Within r²SCAN, the (101) surface of MgO₄SnZn in Imma is found to have a surface energy σ of 1.33 J/m2.
A neutral oxygen vacancy (VO) in O₄SrTe in P2₁/c (O-rich chemical potentials) was studied in r2SCAN+rVV10, where its formation energy equals 2.19 eV.
LiNiSb2 in P-3m1 was studied in r²SCAN, where its V/N equals 20.1 Å^3/atom.
Within r²SCAN, C₃ScTa₂ in C2/m is found to have a theoretical electronic band gap of 0.00 eV.
AsBi₂S₂ in P1̄ was studied in rev-vdW-DF2, where its volumetric mass density equals 6.57 g/cm³ and its formation energy with respect to competing phases equals 195 meV per atom.
Within r²SCAN, the (331̄) surface of C₁₂Cd₁₁N₂₄Pd in C2/m is found to have a surface energy σ of 0.37 J/m2.
CdCl₄Li₂ in Imma was studied in a hybrid's calculation of manganese's light (HSE06 ΔSCF on r2SCAN+U's structure, scaled to measurement), where its luminescence energy of divalent manganese equals 1.986 eV.
Within r²SCAN, C₂Ta₂Zr in Immm is found to have a net magnetic moment μ of 0.00 μB/atom.
Within r2SCAN+rVV10, the (010) surface of AgInS₅Zn₃ in P1 is found to have a surface energy σ of 0.51 J/m2.
Mg₅O₆V in C2/m (ion: Cu, by: interstitial, directions: 1) was studied in HSE06 (on a learned potential's structures, which DFT didn't relax again where its forces were small, with any size correction from that potential's own relaxations, and in HSE06's lattice), where its lowest barrier to long-range interstitial Cu migration with the HSE06 hybrid functional equals 0.245 eV.
The (110) surface of Ni₂Sb₂Tb in P4/nmm (without spin polarization) was studied in r²SCAN, where its E_vac − E_F equals 4.06 eV.
Be₂Li₃Pd₃ in P4mm was studied in r²SCAN, where its elastic shear modulus equals 30 GPa and its Young's modulus equals 74 GPa.